Simulation summary

Calculations on a (10-10)-oriented wurtzite zinc telluride surface (P63mc) (3.7 Å thick film) with PBE0@PBE yield a calculated band gap Eg of 3.79 eV. In experiments on ZnTe (P63mc), the band gap is 2.3 eV (nanostructure, micro-photoluminescence of single nanowires at room temperature).

Calculations on MgHgS2 (R3m) with PBEsol+D3(BJ) yield a calculated band gap Eg of 0.74 eV.

Calculations on In2GaP3 (P3m1) with DFT (PBEsol) yield a calculated band gap Eg of 0.53 eV.

Calculations on a freestanding sheet of Mo3TeSe5 with GLLB-SC yield a calculated band gap Eg of 1.91 eV.

With DFT (PBEsol), we obtain for a (110)-oriented rock-salt zirconium mononitride surface (Fm-3m) (6.4 Å thick film) a calculated band gap Eg of 0.00 eV. In the lab, bulk ZrN (Fm-3m) shows a band gap of 0 eV (a metal, no gap).

With DFT (PBEsol), we obtain for LaTh2Ir3Cd3 (Amm2) a calculated band gap Eg of 0.00 eV.

Calculations on a freestanding sheet of molybdenum(IV) selenide (MoSe2) (P21/m) (number of layers: 4) with PBE+D3(BJ) yield a calculated band gap Eg of 0.00 eV. Measurements on MoSe2 (P63/mmc) find an optical gap of 1.66 eV (monolayer, 10 K, photoluminescence).

With DFT-LDA, we obtain for a freestanding sheet of WCTe (Cmc21) (number of layers: 3) a calculated band gap Eg of 0.00 eV.

With DFT (PBEsol), we obtain for NbMo (R-3m) a calculated band gap Eg of 0.00 eV.

With HSE06 hybrid DFT, we obtain for a (11-20)-oriented ScCu2GaO4 surface (P-3m1) (7.7 Å thick film) a calculated band gap Eg of 2.31 eV.

With LDA (VWN), we obtain for tetragonal platinum monosulfide a calculated band gap Eg of 0.38 eV. In the lab, it shows an optical gap of 1.4 eV (at an unstated temperature, by diffuse reflectance).

With WC, we obtain for Zr2ScN3 (Immm) a calculated band gap Eg of 0.00 eV.

Calculations on a (001)-oriented GeSiO4 surface (P21) (14.1 Å thick film) with PBE0@PBE yield a calculated band gap Eg of 5.62 eV.

With r2SCAN meta-GGA, we obtain for Cd3HgSe3S (Pm) a calculated band gap Eg of 0.56 eV.

With DFT (PBEsol), we obtain for lutetium orthotantalate (LuTaO4) (P2/c) a calculated band gap Eg of 4.24 eV.

With DFT-LDA, we obtain for a sheet of Pt2SSe3 (Cm) (1 layer) a calculated band gap Eg of 1.37 eV.

Calculations on a (100)-oriented Al2GaAs3 surface (I-4m2) (6.0 Å thick film) with HSE06 hybrid DFT yield a calculated band gap Eg of 0.85 eV.

Calculations on a (111)-oriented L12 Fe3Ge surface (4.2 Å thick film) with DFT (PBEsol) yield a calculated band gap Eg of 0.00 eV.

With DFT (PBE), we obtain for LaNiGa2 (Cmmm) a calculated band gap Eg of 0.00 eV.

With vdW-DF-cx, we obtain for the (010) surface of cadmium monoantimonide (CdSb) (Pbca) (4.1 Å thick film) a calculated band gap Eg of 0.99 eV. When bulk CdSb (Pbca) is measured, the band gap is 0.45 eV (300 K, quoted from Ermanis and Miller).

With vdW-DF, we obtain for a (001)-oriented rock-salt titanium mononitride surface (Fm-3m) (12.6 Å thick film) a calculated band gap Eg of 0.00 eV. Experimentally, bulk TiN (rock-salt (B1), Fm-3m) has a band gap of 0 eV (a metal, no gap).

With mBJ, we obtain for Cd2TeSe (P-4m2) a calculated band gap Eg of 1.59 eV.

Calculations on Mg8Te3SSe4 (R-3m) with DFT (PBEsol) yield a calculated band gap Eg of 0.61 eV.

Calculations on CuTe2I (P21/c) with TPSS yield a calculated band gap Eg of 0.87 eV. Experiment gives it an optical gap of 1.2 eV (single crystal, 298 K, spectral reflectance).